Computed values

MgZn2S3 [P3m1], at 2 GPa by DFT (PBE) → volume 21 Å³ per atom
intermetallic InAlBi₂ [R-3m], +3% [0001] uniaxial strain by DFT (PBE) → volume 29 Å³ per atom
KCoF3 [P4/mmm], at 1.5 GPa by r2SCAN meta-GGA → volume 13 Å³ per atom; vs experiment: KCoF3 (Pm-3m) at ambient pressure: volume 13.49 Å³/atom (diffraction)
caesium hexafluorogermanate (Cs₂GeF₆) [Fm-3m] by PBE+D3 → volume 20 Å³ per atom; vs experiment: volume 20.18 Å³/atom (diffraction)
intermetallic Hf₂Ti₇ [Amm2], +3% [100] uniaxial strain by PET-OMat-S (machine-learned potential) → volume 19 Å³ per atom
nickel gallium arsenide (Ni₂GaAs) [Pmc2₁], ε_biax = -1% in the (001) plane by DFT (PBEsol) → volume 13 Å³ per atom
indium gallium phosphide (InGa₂P₃) [P3m1] by GFN1-xTB (tight binding) → volume 23 Å³ per atom
HfZrO4 [P-4m2] by WC → volume 11 Å³ per atom
intermetallic Fe₂Ni [P-3m1] by DFT (PBEsol) → volume 11 Å³ per atom
lithium palladium hydride (Li₂PdH₄) [I4/mmm] by DFT-LDA → volume 9 Å³ per atom
indium gallium zinc oxide (InGaZnO₄) [R3m] by PET-MAD-S 1.6 (machine-learned potential) → volume 12 Å³ per atom
indium gold oxide (InAu₃O₂) [Pmma] by DFT (PBEsol) → volume 19 Å³ per atom
In₅Ga₃Te₃Se₅ [Cm], -3% [010] uniaxial strain by SevenNet-l3i5+D3(BJ) (machine-learned potential) → volume 30 Å³ per atom
wurtzite copper monochloride [P6₃mc], -0.8% [1-100] uniaxial strain by PET-OMAD-S+D3(BJ) (machine-learned potential) → volume 18 Å³ per atom; vs experiment: unstrained CuCl (P63mc): volume 21.25 Å³/atom (diffraction)
B₂NP [P3m1] by r2SCAN+D3(BJ)-ATM → volume 11 Å³ per atom
ZrMoSiGe [Pmmm] by r2SCAN meta-GGA → volume 17 Å³ per atom